DFT results

Hf₃PtS₈ (P3̄m1, trigonal) / rev-vdW-DF2 / volume: 21.1 Å³ per atom
Ir₃PdCu₂ (P4mm, tetragonal) / BEEF-vdW / volume: 14.1 Å³ per atom
ordered AlP₀.₂As₀.₆Sb₀.₂ (Imm2, orthorhombic) / GFN1-xTB (tight binding) / volume: 22.2 Å³ per atom
KNbO₃ (potassium niobium oxide) (Pm3̄m, cubic), ε_[001] = +2%, uniaxial / GGA-PBEsol / volume: 12.8 Å³ per atom; vs experimental value: unstrained KNbO3 (P4mm): volume = 12.98 Å³/atom (diffraction)
ordered ZnS₀.₇₅Te₀.₂₅ (R3m, rhombohedral), P = 6 GPa / PET-MAD-S 1.6 (machine-learned potential) / volume: 20.1 Å³ per atom
Pb2Cd4SSe5 (P3m1) / PET-OMat-S (machine-learned potential) / volume: 32.2 Å³ per atom
MnS (P63mc) / GGA-PBEsol (remark: not the ground state) / volume: 21.2 Å³ per atom; vs experimental value: MnS (F-43m): volume = 21.95 Å³/atom (diffraction)
Sn₃Te₄ (R3̄m, rhombohedral) / r²SCAN+rVV10 / volume: 32.9 Å³ per atom
Pb2SSe (P3m1) / r²SCAN / volume: 34.5 Å³ per atom
Sr₂VInAl₂S₈ (P4̄2m, tetragonal) / PET-OMat-S (machine-learned potential) / volume: 25.4 Å³ per atom
K₂HfTaO₆ (P4/mmm, tetragonal), P4/mmm atomic arrangement with 33% mixed pairs / r²SCAN / volume: 13.5 Å³ per atom
ZrPt₂S₂Se₄ (Cm, monoclinic) / HSE06+D3 / volume: 22.0 Å³ per atom
ilmenite nickel titanium oxide (R3̄, rhombohedral), P = 4 GPa / r²SCAN / volume: 9.8 Å³ per atom; vs experimental value: NiTiO3 (R-3) at ambient pressure: volume = 10.08 Å³/atom (diffraction)
Au₄In₃Sn₃Sb₂ (R3m, rhombohedral) / HSE06 / volume: 25.1 Å³ per atom
Nb₅Ni₂ (I4/mmm, tetragonal), P = 4 GPa / HSE06 / volume: 15.5 Å³ per atom
ordered Cd₀.₂Hg₀.₆Mg₀.₂Se (R3m, rhombohedral), P = 1.5 GPa / GGA-PBEsol / volume: 27.5 Å³ per atom